Computed values

AgIF6 (Fm-3m)
functional: r2SCAN
volume: 21 Å³/atom

monoclinic K₂Cr₃O₁₀ (P2₁/c, #14)
functional: r2SCAN
volume: 16 Å³/atom
lab value: volume 15.84 Å³/atom (diffraction)

trigonal KCaErCl₆ (P3̄1c, #163)
functional: r2SCAN+rVV10
volume: 30 Å³/atom

orthorhombic Sc₃Co₂Ga₉ (Immm, #71)
functional: r2SCAN
volume: 16 Å³/atom

Hf3TaAl8 (R3m)
functional: r2SCAN
volume: 17 Å³/atom

tetragonal La₂SbO₂ (I4/mmm, #139)
functional: r2SCAN
volume: 23 Å³/atom

monoclinic CsSO₃F (P2₁/c, #14)
functional: r2SCAN
volume: 19 Å³/atom

KGaAl2I8 (P-3)
functional: r2SCAN+rVV10
volume: 42 Å³/atom

orthorhombic Ti₃NbSn₂ (Cmmm, #65)
functional: r2SCAN
volume: 18 Å³/atom

tetragonal Hf₃Pd₁₂Al (P4/mmm, #123)
functional: r2SCAN
volume: 15 Å³/atom

Ti2ZnIn (P4/mmm)
functional: r2SCAN
volume: 17 Å³/atom

monoclinic AlC₄N₂H₄Br₃ (C2/c, #15)
functional: r2SCAN+rVV10
volume: 15 Å³/atom
lab value: volume 15.39 Å³/atom (123 K, diffraction)

monoclinic KPuV₂O₈ (C2/m, #12)
functional: r2SCAN+U
volume: 17 Å³/atom

monoclinic Cu₈AuAl₂ (C2/m, #12)
functional: r2SCAN
volume: 13 Å³/atom

MgCuAg2 (I4/mmm)
functional: r2SCAN
volume: 16 Å³/atom

orthorhombic Cs₂CrSe₃ (Cmcm, #63)
functional: r2SCAN+rVV10
volume: 33 Å³/atom

monoclinic Sr₂NiRhO₅ (Cc, #9)
functional: r2SCAN+U
volume: 13 Å³/atom

trigonal Rb₃PaU₂O₉ (P3̄m1, #164)
functional: r2SCAN
volume: 16 Å³/atom

cubic AgHfF₆ (Fm3̄m, #225)
functional: r2SCAN
volume: 19 Å³/atom

Hf5Fe4Rh (P4/mmm)
functional: r2SCAN
volume: 16 Å³/atom

monoclinic LiSrScS₃ (P2₁/m, #11)
functional: r2SCAN
volume: 21 Å³/atom

LiTlPbCl6 (P-31c)
functional: r2SCAN+rVV10
volume: 26 Å³/atom

monoclinic NiScF₅ (C2/c, #15)
functional: r2SCAN+U
volume: 13 Å³/atom

monoclinic Pd₂Ag₃ (P2₁/m, #11)
functional: r2SCAN
volume: 17 Å³/atom